Computed values

According to r2SCAN+rVV10, FeS (ferrous sulfide) (P42/mnm, no. 136) has a maximum on-site magnetic moment of 3.06 Bohr magnetons, a magnetisation μ_0M of 0.00 T and an energetic preference for ferromagnetism over the lowest-lying alternative ordering of -207 meV per magnetic atom. Experimentally, FeS (P-62c) has an ordered moment of 3.21 μB (for Fe).

At the r2SCAN+rVV10 level, Te6Ti5 (R-3, no. 148) (remark: the magnetic order is undecided) shows a magnetization M of 0.35 Bohr magnetons per atom.

At the r²SCAN level, chalcopyrite-type LiN2P shows a calculated energy gap of 4.35 eV.

According to r²SCAN, Mg2Ti3 (P-3m1, no. 164) has a volume of 19.1 Å³ per atom.

According to r²SCAN, Co3N4Zn (P-43m, no. 215) has a G-modulus of 42 GPa and a modulus of elasticity in tension of 116 GPa.

At the r²SCAN level, Mo2N5Y (Cmcm, no. 63) shows a formation energy from the elements of -0.91 eV per atom.

According to PBEsol, C6LaMn3Th2 (Amm2, no. 38) has a volume of 13.4 Å³ per atom.

At the r²SCAN level, Ba3InP4W (P21/c, no. 14) shows a calculated E_g (direct) of 0.20 eV.

At the HSE06 level, MgB4O7 (magnesium tetraborate) (Ama2, no. 40) shows a calculated energy gap of 9.15 eV.

According to r2SCAN+rVV10, GeMn2Se5 (P-3, no. 147) has a magnitude of the spin polarization at the Fermi level of 100 % and an energetic preference for ferromagnetism over the lowest-lying alternative ordering of 6 meV per magnetic atom.

At the HSE06 level, BiFeO3 (BFO) (P21, no. 4) shows a calculated E_g (direct) of 3.75 eV and a theoretical density of 7.59 g cm⁻³. In experiments on BiFeO3 (rhombohedral R3c), the density is 8.33 g/cm³ (powder, X-ray density, XRD Rietveld).

At the r²SCAN level, the (113) B2FeMn3 surface (Fmm2, no. 42) shows a surface energy γ of 2.38 J/m^2.

According to r²SCAN, GeIn2O6Sr (Cmmm, no. 65) has a volume of 13.6 Å³ per atom.

At the r²SCAN level, Na2O3Ti (Pca21, no. 29) shows a magnetization M of 0.00 Bohr magnetons per atom.

At the r²SCAN level, Ag6BaF24K4 (P1, no. 1) shows a volume of 17.1 Å³ per atom.

According to HSE06, Sc2RhIr11Sn2B2 (P4/mmm) has a calculated energy gap of 0.00 eV.